Task: estimate the r2SCAN result for CsLa₄Zn₂GeAsO₅ (P2/m).
Answer: computed energy band gap 0.23 eV

Q: What does r2SCAN give for Cd5Be2O7 (Cc)?
A: The shear modulus is 35 GPa and the Young's modulus E is 96 GPa.

Q: What does r2SCAN+rVV10 give for RuP₄O₁₁ (P2₁/c)?
A: The E_f is -1.98 eV atom⁻¹.

Q: What does r2SCAN give for MnTiN₂ (P4/nmm)?
A: The E_f is -1.25 eV atom⁻¹.

Q: What does r2SCAN give for a (110)-oriented Sc₂RuGa surface (Fm-3m) (remark: on (110), next to Ru and Sc)?
A: The r2SCAN dissociative adsorption energy of CH₄ (adjacent fragments) is -1.37 eV.

Task: estimate the r2SCAN result for Hf₄TlInPbB₂N (R3m).
Answer: ρ 12.34 g/cm^3, energy above the convex hull of competing phases 67 meV atom⁻¹, atomization energy per atom 5.75 eV atom⁻¹ and DOS at EF 0.27 per eV per atom

Task: estimate the r2SCAN+rVV10 result for K₃Rh₉In₃Sn₈ (P-6m2).
Answer: shear modulus 16 GPa and Young's modulus E 42 GPa

Q: What does r2SCAN give for Mg₂Ga₃S₆ (P1)?
A: The EST (hole) is 1.02 eV and the ε_STH − ε_VBM is 2.17 eV.

Task: estimate the r2SCAN result for Fe₅Pd₃ (C2/m).
Answer: maximum on-site magnetic moment 3.12 μB, μ0M 1.73 T, magnitude of the spin polarisation of the Fermi-level density of states 58 % and energy by which FM order is favored over the best competing order 29 meV per magnetic atom

Task: estimate the r2SCAN+rVV10 result for a (110)-oriented LiGdHg₁₆Be₂Se₂₀ surface (P1).
Answer: specific surface energy 0.37 J m-2

Q: What does r2SCAN give for a (012)-oriented Y₃BiO₇ surface (P-1)?
A: The ionization energy is 6.26 eV.

Task: estimate the r2SCAN+rVV10 result for Cs₆Pb₅InBr₁₈ (P1).
Answer: computed energy band gap 2.21 eV

Q: What does HSE06 give for RbPt₃In₅Ga (Pmmn)?
A: The computed energy band gap is 0.00 eV.

Task: estimate the HSE06 result for Cs₂HgSiTe₄ (P2/c).
Answer: computed energy band gap 1.77 eV

Q: What does HSEsol give for Tl₂GeO₃ (P-1)?
A: The computed energy band gap is 2.45 eV.

Task: estimate the r2SCAN result for Li₁₀Sr₅Ge₄SiO₂₀ (I-4).
Answer: atomic volume 11.6 Å3/atom

Q: What does r2SCAN+rVV10 give for MgCdIn₂I₆ (P2₁/m)?
A: The E_f is -0.77 eV atom⁻¹.

Task: estimate the r2SCAN result for Co₄NbTe₄ (I4/m).
Answer: atomic volume 20.8 Å3/atom

Task: estimate the r2SCAN result for VMo₇PdAu₃ (P4₂mc).
Answer: bulk modulus B 231 GPa

Task: estimate the r2SCAN result for Zn2GeO4 (R-3).
Answer: EST (hole) 0.51 eV and ε_STH − ε_VBM 1.45 eV

Q: What does HSE06+D3 give for Ca₄Bi₂S₇ (R-3m)?
A: The net magnetic moment μ is 0.00 Bohr magnetons per atom.

Task: estimate the r2SCAN result for a (001)-oriented CsIr₄Al₃Ge surface (P4/nmm).
Answer: specific surface energy 0.02 J m-2

Q: What does RPA, on RPBE's structures give for the (111) surface of NiRhAs (P4/nmm) (sites: 1)?
A: The adsorption energy ΔE_ads of O at the random-phase approximation (RPA) level is 0.59 eV, the adsorption energy of OH in the random phase approximation is -0.13 eV and the adsorption energy difference (O minus OH) in the random phase approximation is 0.72 eV.

Task: estimate the r2SCAN+rVV10, from the elastic constants result for Pt₃Rh₆Se₁₆ (P2/m).
Answer: longitudinal sound velocity vl (polycrystalline average) 3.80 km s⁻¹, vt (polycrystal) 2.05 km s⁻¹ and Debye characteristic temperature from elastic data 246 K

Q: What does r2SCAN give for Ti3Cd2Al (P4mm)?
A: The atomic volume is 17.9 Å3/atom.

Q: What does r2SCAN+rVV10 give for TlIn₇N₈ (P3m1)?
A: The net magnetic moment μ is 0.00 Bohr magnetons per atom.

Q: What does r2SCAN+rVV10 give for a neutral Ag vacancy in Ag2HgGeTe3Se (Cm)?
A: The total magnetic moment change ΔM upon vacancy formation is 0.00 μB.

Q: What does r2SCAN+rVV10 give for 1T-titanium disulphide?
A: The atomic volume is 19.3 Å3/atom.
As measured, it has a volume of 19.14 Å³/atom (diffraction).

Task: estimate the evGW0 result for BaHgSe (P6₃/mmc).
Answer: computed energy band gap 1.36 eV

Q: What does r2SCAN give for Ti₈Ge₃N₆ (P-6m2)?
A: The ρ is 5.81 g/cm^3, the energy above the convex hull of competing phases is 38 meV atom⁻¹, the atomization energy per atom is 6.07 eV atom⁻¹ and the DOS at EF is 0.44 per eV per atom.

Task: estimate the r2SCAN result for Ba₂LaCeTi₂N₆ (P2₁).
Answer: atomic volume 17.6 Å3/atom

Task: estimate the r2SCAN result for CoAl₃O₆ (R3).
Answer: shear modulus 164 GPa and Young's modulus E 405 GPa